First-principles data

[PET-OMat-S (machine-learned potential)] YHoN2 [P4/mmm]: ΔH_mix relative to HoN (Fm-3m) and YN (Fm-3m) = 0.508 meV atom⁻¹
[DFT (PBE)] delta-Al3Ni2, neutral nickel-site vacancy, 30-atom host supercell: mean outward relaxation of the nearest neighbours around the defect = -0.006 Å, largest displacement of a host atom = 0.080 Å
[DFT-LDA] Mg2CdZnS4 [I-42m], Cu substituting for Zn, under +1.2% of biaxial strain in the (001) plane, 1 in 4: total magnetization of the cell = 0.953 Bohr magnetons, maximum site-projected spin moment = 0.324 Bohr magnetons
[HSE06 hybrid DFT] rhombohedral BN, sheet, 3 ML: calculated E_g^dir = 5.788 eV [experiment: BN (hexagonal (layered), P63/mmc): smallest direct gap = 6.42 eV (film, 300 K, photocurrent excitation spectroscopy)]
[LAK] ordered GaSb0.75P0.25 [P-43m], selenium-on-antimony substitution, with 16.7% selenium: D(E) averaged from about 0.4 eV below to about 0.4 eV above E_F = 0.162 states/eV per atom
[DFT (PBE)] B20 FeSi: cell volume per atom = 11.0 A^3/atom
[DFT (PBE)] K2Y2S3O [Pm]: calculated band gap = 2.30 eV
[DFT (PBE)] Li2Mg4GaAg [P4/mmm]: D(E) averaged from about 0.4 eV below to about 0.4 eV above E_F = 0.250 states/eV per atom, ΔH_mix relative to LiMg2Ag (Fm-3m) and LiMg2Ga (Fm-3m) = -19.50 meV atom⁻¹
[DFT (PBEsol)] WMo5 [P2/m]: length of lattice vector a = 2.715 Å, b = 4.438 Å, c = 7.668 Å, ρ_calc = 11.93 g/cc, mean NN distance = 2.709 Å, ∠(a, c) of the conventional cell = 90.07 °
[DFT (PBEsol)] GaAl11 [Amm2], neutral gallium self-interstitial, 36-atom host supercell: largest displacement of a host atom = 0.664 Å
[DFT (PBEsol)] MnP-type NiSi(1 0 0) surface [Pnma], slab thickness = 5.1 Å: workfunction = 4.94 eV [experiment: NiSi (Pnma): work function = 4.82 eV]
[r²SCAN+D3(BJ)] cubic LuH2(1 1 1) surface, slab thickness = 11.6 Å: D(E) averaged from about 0.2 eV below to about 0.2 eV above E_F = 0.194 states/eV per atom
[AM05] Ru2Ni(11-20) surface [P-3m1], slab thickness = 5.3 Å: surface formation energy = 3.16 J m-2
[r2SCAN meta-GGA] In2AlAs2Sb [P3m1], (11-20) surface, 4.3 Å film: mean NN distance = 2.545 Å, z_max − z_min of the slab's atomic positions = 3.179 Å, closest atom–atom distance = 2.393 Å
[PBE+D3(BJ)] LiAgTe(1 1 0) surface [F-43m], slab thickness = 4.6 Å: electron affinity χ = 2.94 eV
[DFT-LDA] ordered In0.2Al0.8Sb(11-20) surface [R3m], slab thickness = 4.4 Å: electron affinity χ = 3.90 eV
[DFT (PBE)] CrB-type NbB(0 0 1) surface [Cmcm], slab thickness = 6.3 Å: workfunction = 3.53 eV [experiment: NbB (Cmcm): work function = 3.61 eV (298 K)]
[DFT (PBEsol)] Li3As [P6/mmm], mercury-on-lithium substitution (2-fold site), 1 out of 24: calculated energy separation between the highest filled and lowest empty states = 0.000 eV
[DFT (PBEsol)] CrB-type CaSi [Cmcm]: enthalpy of formation = -0.58 eV per atom [experiment: formation enthalpy = -99.21 kJ/mol (powder, 298 K, Knudsen effusion mass spectrometry and microbalance)]
[r2SCAN meta-GGA] rutile WO2: D(E) averaged from about 0.2 eV below to about 0.2 eV above E_F = 0.281 states/eV per atom
[DFT (PBEsol)] NiCu2Al(11-20) surface [R-3m], slab thickness = 3.9 Å: workfunction = 4.58 eV
[DFT (PBE)] ordered Ta0.5Nb0.5Tc, (110) film, ca. 9 Å thick: D(E) averaged from about 0.2 eV below to about 0.2 eV above E_F = 0.818 states/eV per atom
[DFT (PBE)] 2H-GeC(10-10) surface, H-terminated 16.9 Å slab: electron affinity χ = 1.85 eV
[rev-vdW-DF2] ordered W0.25Mo0.75(1 0 0) surface [C2/m], slab thickness = 13.3 Å: calculated band gap = 0.00 eV
[DFT (PBE)] Zn5S2Se2Te(1 0 0) surface [I-4m2], slab thickness = 6.1 Å: calculated E_g^dir = 1.476 eV
[PBE0] TiSi3O8 [Immm]: calculated widest gap in the density of states around E_F = 4.388 eV, calculated energy separation between the highest filled and lowest empty states = 4.388 eV
[rev-vdW-DF2] orthorhombic GeS, indium-on-germanium substitution, with 25% indium: length of lattice vector a = 10.92 Å, average of the 3 shortest interatomic distances from the doping site = 2.715 Å
[DFT (PBEsol)] TiNbAlC [P-6m2], neutral titanium-site vacancy, 32-site supercell, all Δμ = 0 relative to the elemental phases: formation energy E_f = 5.16 eV
[r2SCAN meta-GGA] vacancy-ordered double perovskite Rb2SnBr6(1 1 1) surface, slab thickness = 18.4 Å: IP = 6.63 eV
[r2SCAN meta-GGA] Tl2Ga2SeTeS2 [Pma2]: calculated band gap = 0.66 eV
[DFT (PBE)] ordered Al0.25In0.75P [P-43m], neutral indium antisite on the phosphorus site, 32-site supercell, all Δμ = 0 relative to the elemental phases: formation energy E_f = 3.05 eV
[DFT (PBEsol)] Fe2Co3Ga [P4/mmm]: bulk modulus B_0 = 208 GPa